Computed values

When layered hexagonal AlN (P63/mmc starting geometry) is calculated with PBEsol, the isotropic aggregate V$_{S}$ is 5.939 km/s and the Debye temperature Θ$_{D}$ from the average sound velocity is 919.1 K. In experiments on AlN (P63mc), the Debye temperature is 950 K. In experiments on AlN (wurtzite, P63mc), the transverse speed of sound is 6333 m/s. We ran r²SCAN+rVV10 on ordered Mg$_{0.5}$Zn$_{0.5}$O in P-4m2 and found that its formation enthalpy is -2.3 eV per atom. When N$_{2}$OSi$_{2}$ in Cmc2$_{1}$ (uniaxially strained by +1% along [001]) is calculated with PBEsol, the volume per atom is 12 A^3/atom. When unstrained N2OSi2 (Cmc21) is measured, the volume is 11.76 Å³/atom (diffraction). We ran PBE on CoCu$_{2}$Ni in Pmm2 (uniaxially strained by +1% along [100]) and found that its magnetization M is 0.5 μB per atom.